Q: What does r²SCAN give for BaAuPb3 [#107]?
A: The ħω_p (r²SCAN) is 4.75 eV, the ρ(300 K) for 8 nm × 8 nm wire from r2SCAN is 37.0 uOhm cm, the phonon-limited resistivity at 77 K from the Ziman formula (r2SCAN) is 7.17 uOhm cm, the temperature coefficient of the phonon-limited resistivity at room temperature in r2SCAN is 0.34 % per K, the Drude relaxation time at room temperature (r2SCAN) is 7.2 fs and the electrical resistivity anisotropy ratio (max/min) is 6.00.

Task: estimate the r²SCAN result for CaNi2As2 [I4/mmm].
Answer: ħω_p (r²SCAN) 4.85 eV, ρ(300 K) for 8 nm × 8 nm wire from r2SCAN 25.7 uOhm cm, phonon-limited resistivity at 77 K from the Ziman formula (r2SCAN) 5.01 uOhm cm, temperature coefficient of the phonon-limited resistivity at room temperature in r2SCAN 0.35 % per K, Drude relaxation time at room temperature (r2SCAN) 8.2 fs and r2SCAN electrical resistivity anisotropy ratio (max/min) 1.91
Experimentally, CaNi2As2 (I4/mmm) has a plasma energy of 4.34 eV (single crystal, in the basal plane, 300 K, ab-plane reflectance).

Q: What does r²SCAN give for NiPtInSb [#156]?
A: The ħω_p (r²SCAN) is 5.66 eV, the ρ(300 K) for 8 nm × 8 nm wire from r2SCAN is 14.8 uOhm cm, the phonon-limited resistivity at 77 K from the Ziman formula (r2SCAN) is 1.96 uOhm cm, the temperature coefficient of the phonon-limited resistivity at room temperature in r2SCAN is 0.351 % per K, the Drude relaxation time at room temperature (r2SCAN) is 14.6 fs and the electrical resistivity anisotropy ratio (max/min) is 6.71.

Q: What does r²SCAN give for Y2NS [#166]?
A: The ħω_p (r²SCAN) is 4.50 eV, the ρ(300 K) for 8 nm × 8 nm wire from r2SCAN is 47.8 uOhm cm, the phonon-limited resistivity at 77 K from the Ziman formula (r2SCAN) is 3.10 uOhm cm, the temperature coefficient of the phonon-limited resistivity at room temperature in r2SCAN is 0.404 % per K, the Drude relaxation time at room temperature (r2SCAN) is 7.7 fs and the r2SCAN electrical resistivity anisotropy ratio (max/min) is 1.3.

Task: estimate the r²SCAN result for MoCoP2 [#194].
Answer: ħω_p (r²SCAN) 4.44 eV, ρ(300 K) for 8 nm × 8 nm wire from r2SCAN 31.2 uOhm cm, phonon-limited resistivity at 77 K from the Ziman formula (r2SCAN) 3.46 uOhm cm, temperature coefficient of the phonon-limited resistivity at room temperature in r2SCAN 0.39 % per K, electron momentum relaxation time at room temperature (Drude model) 9.1 fs and r2SCAN electrical resistivity anisotropy ratio (max/min) 1.36

Task: estimate the r²SCAN result for CaIrSi3 [#107].
Answer: ħω_p (r²SCAN) 4.46 eV, ρ(300 K) for 8 nm × 8 nm wire from r2SCAN 41.8 uOhm cm, electron-phonon resistivity at 77 K in the Ziman approximation 4.27 uOhm cm, temperature coefficient of the phonon-limited resistivity at room temperature in r2SCAN 0.38 % per K, Drude relaxation time at room temperature (r2SCAN) 7.4 fs and r2SCAN electrical resistivity anisotropy ratio (max/min) 1.3

Task: estimate the r²SCAN result for MgRhH [I4/mmm].
Answer: ħω_p (r²SCAN) 3.74 eV, ρ(300 K) for 8 nm × 8 nm wire from r2SCAN 20.7 uOhm cm, phonon-limited resistivity at 77 K from the Ziman formula (r2SCAN) 1.20 uOhm cm, temperature coefficient of the phonon-limited resistivity at room temperature in r2SCAN 0.428 % per K, Drude relaxation time at room temperature (r2SCAN) 33.6 fs and electrical resistivity anisotropy ratio (max/min) 1.86

Q: What does r²SCAN give for RbZr3C2O2 [#166]?
A: The ħω_p (r²SCAN) is 3.72 eV, the ρ(300 K) for 8 nm × 8 nm wire from r2SCAN is 28.4 uOhm cm, the phonon-limited resistivity at 77 K from the Ziman formula (r2SCAN) is 1.36 uOhm cm, the temperature coefficient of the phonon-limited resistivity at room temperature in r2SCAN is 0.48 % per K, the Drude relaxation time at room temperature (r2SCAN) is 16.2 fs and the electrical resistivity anisotropy ratio (max/min) is 191.24.